{"compound": "GdAlO₃ perovskite", "space_group": "Pnma, No. 62", "method": "revPBE+D3", "compression modulus [GPa]": 190, "expt.": "bulk modulus 191 GPa (orthorhombic perovskite, single crystal, single-crystal XRD)"}
{"compound": "tetragonal Ni₃P", "space_group": "I4̄, No. 82", "method": "PET-OMAD, Reuss's bound at 300 K, on a structure that the potential relaxed and DFT didn't", "compression modulus [GPa]": 209, "expt.": "bulk modulus 195 GPa (schreibersite, 298 K, isothermal, 3rd-order Birch-Murnaghan fit, powder and single-crystal data combined, synchrotron XRD compression)"}